| crystal | symmetry | case | theory | min. E_g^dir (G0W0, r2SCAN start) [eV] | direct QP gap minus fundamental QP gap (G_0W_0 from r2SCAN) [eV] | measured |
|---|---|---|---|---|---|---|
| CdO2Sr | #166 | - | G₀W₀@r2SCAN | 3.84 | 0.43 | - |
| BeNaP | #129 | start: r²SCAN | G₀W₀@r2SCAN | 2.79 | 0.07 | - |
| K3RbS2 | #160 | - | G₀W₀@r2SCAN | 4.24 | 0.11 | - |
| orthorhombic lanthanum tantalate | - | start: r²SCAN | G₀W₀@r2SCAN | 5.58 | 0.22 | - |
| ilmenite-type sodium niobium oxide | #148 | - | G₀W₀@r2SCAN | 6.31 | 0.00 | NaNbO3 (Pbcm): smallest direct gap = 4.45 eV (295 K, spectroscopic ellipsometry) |
| Br4Cs5I | #12 | start: r²SCAN | G₀W₀@r2SCAN | 6.91 | 0.00 | - |
| Br2N2Se2Zr3 | #164 | start: r²SCAN | G₀W₀@r2SCAN | 2.08 | 0.95 | - |
| Cs2SeO4 (cesium selenate) | #62 | - | G₀W₀@r2SCAN | 7.62 | 0.00 | - |